| Crystal | Symmetry | System | experiment | Functional | Volume [Å³/atom] |
|---|---|---|---|---|---|
| RbYSeTe | R3m | - | - | DFT-PBEsol | 32.7 |
| ordered Mg₀.₂₅Cd₀.₅Hg₀.₂₅Se | I-42m | +2.4% biaxial strain in the (001) plane | - | DFT-PBEsol | 28.1 |
| La₃PbO₂ | Fmmm | - | - | DFT-PBEsol | 23.1 |
| Hf₃Sn | Pm-3n | - | - | DFT-PBEsol | 21.0 |
| Al3NP2 | Imm2 | at 20 GPa | - | DFT-r2SCAN | 14.4 |
| Cu₂IrAg | P4/mmm | - | - | DFT-PBEsol | 13.2 |
| tetradymite (Te₂Bi₂S) | - | - | volume = 32.48 Å³/atom (diffraction) | BEEF-vdW | 34.2 |
| WTiSiGe₃ | C2 | - | - | r2SCAN+SOC | 15.1 |
| BaSrCa2P2O | I4mm | +0.5% uniaxial strain along [001] | - | MACE-MPA-0 (machine-learned potential) | 25.0 |
| Ta₂W₃IrAl₂ | P4mm | - | - | BEEF-vdW | 16.2 |
| ThSi2-type YSi₂ | I4₁/amd | -1.5% uniaxial strain along [100] | unstrained YSi2 (P6/mmm): volume = 17.53 Å³/atom (diffraction) | DFT-HSE06 | 19.0 |
| tetragonal HfO₂ | - | -1.2% biaxial strain in the (001) plane | unstrained HfO2 (P21/c): volume = 11.53 Å³/atom (diffraction) | BEEF-vdW | 11.2 |
| SrScInSnO₆ | R3 | - | - | MACE-MPA-0 (machine-learned potential) | 13.7 |
| Sr2Ir2AlSi | P4mm | -3% biaxial strain in the (001) plane | - | SCAN | 23.4 |
| Zr₄InGeN₂ | P-6m2 | - | - | vdW-DF3-opt2 | 16.5 |
| In₃Al₄P₇ | R3m | - | - | PET-OMAD-S (machine-learned potential) | 22.5 |
| Au2In2Sb | P-3m1 | -1.5% uniaxial strain along [11-20] | - | DFT-r2SCAN | 24.1 |
| YAgZnAl2 | I4mm | - | - | DFT-HSE06 | 19.3 |
| NiPtSn₂ | P-3m1 | - | - | DFT-PBEsol | 18.4 |
| wurtzite MgO | P6₃mc | - | MgO (Fm-3m): volume = 9.34 Å³/atom (296 K, diffraction) | PET-OMAD-S (machine-learned potential) | 11.9 |
| AuPd5As | P4/mmm | - | - | SCAN | 15.7 |
| VPd | Pmma | - | - | DFT-r2SCAN | 14.0 |
| Ru₃Al₅ | Amm2 | - | - | r2SCAN+SOC | 14.1 |
| AuSnSb | F-43m | - | - | DFT-r2SCAN | 26.1 |